GGA-PBE gives the orthorhombic W2MoGe2Si4(110) surface (Imm2) (9.3 Å film) a surface formation energy of 2.25 J m-2. r²SCAN predicts that the hexagonal close-packed Pd(10-10) surface (14.1 Å film) (remark: doubtful: it includes the strain energy of another functional's geometry) has a surface formation energy of 1.55 J m-2. In experiments on Pd (fcc, Fm-3m), the mean surface energy is 2.1 J/m². GGA-PBEsol predicts that the (100) surface of Ni2Si (Pnma) (9.8 Å film) has a surface formation energy of 2.12 J m-2. GGA-PBEsol gives the orthorhombic ZrTiN2(010) surface (Pmmn) (8.8 Å film) a surface formation energy of 1.51 J m-2. r²SCAN gives the (110) surface of Mo (Im-3m) (20.1 Å film) a surface formation energy of 3.15 J m-2. In the lab, Mo (Im-3m) shows a mean surface energy of 3 J/m². GGA-PBEsol predicts that the (001) surface of Na4IrO4 (I4/m) (7.0 Å film) has a surface formation energy of 0.51 J m-2. GGA-PBEsol gives the (010) surface of orthorhombic TiNiSi (Pnma) (7.3 Å film) a surface formation energy of 2.83 J m-2. WC predicts that the monoclinic SnGe2STe2(010) surface (Cm) (4.2 Å film) (remark: doubtful: it includes the strain energy of another functional's geometry) has a surface formation energy of 0.32 J m-2. AM05 predicts that the (110) surface of FeCo2Ni3 (P4mm) (6.9 Å film) (remark: doubtful: it includes the strain energy of another functional's geometry) has a surface formation energy of 3.01 J m-2. PET-OMat-S (machine-learned potential) predicts that the rock-salt HfC(110) surface (Fm-3m) (9.9 Å film) has a surface formation energy of 3.32 J m-2. In the lab, HfC (phase not stated) shows a mean surface energy of 1.825 J/m² (1773 K, multiphase equilibrium). PET-OMAD-S (machine-learned potential) gives the monoclinic Si2GeC(010) surface (Cm) (6.9 Å film) a surface formation energy of 0.93 J m-2. r²SCAN gives the tetragonal Pb2SnSe3(100) surface (I4/mmm) (8.6 Å film) a surface formation energy of 0.23 J m-2. CHGNet 0.3.0 (machine-learned potential) gives the wurtzite GaN(10-10) surface (P6_3mc) (5.6 Å film) a surface formation energy of 0.97 J m-2. GGA-PBEsol predicts that the monoclinic Ni3Sn2Sb2(001) surface (C2/m) (10.2 Å film) has a surface formation energy of 0.87 J m-2. PW91 gives the orthorhombic TiMo(010) surface (Cmmm) (11.7 Å film) (remark: doubtful: it includes the strain energy of another functional's geometry) a surface formation energy of 2.13 J m-2. vdW-DF gives the D1a WNi4(110) surface (8.0 Å film) (remark: doubtful: it includes the strain energy of another functional's geometry) a surface formation energy of 2.63 J m-2. PET-OMat-S+D3(BJ) (machine-learned potential) predicts that the N-phase NaNbO3(11-20) surface (5.4 Å film) has a surface formation energy of 0.91 J m-2. PBE+D3 predicts that the rhombohedral In2S3(11-20) surface (R-3) (12.9 Å film) (remark: doubtful: it includes the strain energy of another functional's geometry) has a surface formation energy of 0.50 J m-2. PBE+D2 gives the rock-salt MgO(001) surface (12.6 Å film) (remark: doubtful: it includes the strain energy of another functional's geometry) a surface formation energy of 1.29 J m-2. In the lab, it shows a surface energy of 1.2 J/m² ((001) face, extrapolated to 0 K). PBEsol+D3(BJ) predicts that the orthorhombic CaI2(001) surface (Pnnm) (11.4 Å film) (remark: doubtful: it includes the strain energy of another functional's geometry) has a surface formation energy of 0.47 J m-2. PET-OMat-S (machine-learned potential) gives the monoclinic Hf2VC3(100) surface (C2/m) (20.3 Å film) a surface formation energy of 1.54 J m-2. GGA-PBEsol predicts that the (010) surface of CSi7 (Cm) (7.3 Å film) has a surface formation energy of 1.28 J m-2. GGA-PBE gives the trigonal PbSi2Ge3(11-20) surface (P3m1) (6.2 Å film) a surface formation energy of 0.60 J m-2. PBEsol+D3 predicts that the fluorite-type Al2Cu(110) surface (Fm-3m) (8.1 Å film) (remark: doubtful: it includes the strain energy of another functional's geometry) has a surface formation energy of 1.78 J m-2.